Simulation summary

Crystal  Space group  Case  experiment  Functional  Remark  Result
VMoGe4  P2_1/m, monoclinic  -  -  LDA  -  N(E) within ~0.4 eV of E_F 0.436 states/eV per atom
GaAl5N6  P-6m2, hexagonal  -  -  PBEsol  -  calculated bandgap 2.61 eV
ScAuGa  P6_3mc, hexagonal  -  -  PBE  -  E_form -0.73 eV/atom
MoReS2Se2  P-6m2, hexagonal  -  -  PBE+D3(BJ)  -  N(E) within ~0.2 eV of E_F 0.384 states/eV per atom
ordered YScAl0.5In0.5N3  P2/m, monoclinic  (001)-plane biaxial strain: -4.5%, cell clamped out of plane  -  PBEsol  -  calculated E_g (direct) 0.724 eV
HfZr2NbSi4  Pmm2, orthorhombic  -  -  PET-OMat-S (machine-learned potential)  -  E_form -0.48 eV/atom
ScInGa2O6  R3, rhombohedral  applied [1-100]–[11-20] shear of +3%  -  PBE  doubtful  harmonic mean of the directional hole effective masses 1.873 m_e
LuNi2B2C  I4/mmm  -1% biaxial strain in the (110) plane  -  PBE  -  mean atomic volume 10.5 A^3/atom
HfCrN2  P-6, hexagonal  -  -  PBE  -  mean atomic volume 11.0 A^3/atom
ordered Cd0.5Zn0.5S  Pm, monoclinic  -  -  SevenNet-0 (machine-learned potential)  -  mean atomic volume 23.1 A^3/atom
CrTiNbN3  P-3m1, trigonal  +2.4% [0001] uniaxial strain  -  PET-OMat-S (machine-learned potential)  -  mean atomic volume 9.9 A^3/atom
ordered In0.2Ga0.8Sb  R3m, rhombohedral  under biaxial strain of +2% in the (0001) plane  -  PET-OMat-S (machine-learned potential)  -  E_strain 6.737 meV atom⁻¹; ⟨σ_∥⟩ (tension positive) 1.691 GPa
hcp Cu  P63/mmc  -  Cu (Fm-3m): volume 11.81 Å³/atom (diffraction)  PBE  -  mean atomic volume 12.0 A^3/atom
ordered W0.5Mo0.5N  Imm2, orthorhombic  +0.5% [010] uniaxial strain  -  PBEsol  -  N(E) within ~0.2 eV of E_F 0.426 states/eV per atom; E_strain 0.534 meV atom⁻¹; axial stress under uniaxial loading (tensile positive) 3.384 GPa
PbCdSeTe  P3m1, trigonal  -  -  PBEsol  -  harmonic mean of the directional hole effective masses 0.538 m_e
ordered InGa0.5Al0.5O3  Cm, monoclinic  +1.2% [100] uniaxial strain  -  PBE  -  longest In–neighbour distance in the first coordination sphere 2.309 Å; mean transverse normal strain -0.384 %
CaMgNb2P4  P4/mmm, tetragonal  same cell size and shape as CaMgTi2P4  -  MACE-MPA-0 (machine-learned potential)  -  compression modulus 95 GPa
Bi2FeAlO6  R3, rhombohedral  -  -  PBEsol0  not the ground state  net magnetization 0.50 Bohr magnetons per atom
MoSTe  R3m, rhombohedral  -  -  r2SCAN+rVV10  without LO-TO splitting  highest phonon wavenumber at q = 0 (without LO–TO splitting) 415 cm⁻¹
TaSnS2Se2  -  sheet, +1.6% biaxial strain in its plane  -  PBE  -  N(E) within ~0.2 eV of E_F 0.396 states/eV per atom; E_strain 3.909 meV atom⁻¹; mean in-plane 2D stress (positive = tensile) 1.036 N/m
Bi2S3  R-3m, rhombohedral  -  Bi2S3 (phase not stated): band gap 1.3 eV (direct, approximate)  r2SCAN+rVV10  -  calculated bandgap 0.97 eV
ordered NaCl0.5I0.5  Amm2, orthorhombic  -  -  rev-vdW-DF2  -  mean atomic volume 29.7 A^3/atom
Ge2Au2Te5  P-3m1  P-3m1 order with 0% unlike pairs  -  PET-MAD-S 1.6 (machine-learned potential)  -  E_form 0.00 eV/atom
AlNbO4  P21/c  -  -  SevenNet-l3i5 (machine-learned potential)  -  compression modulus 252 GPa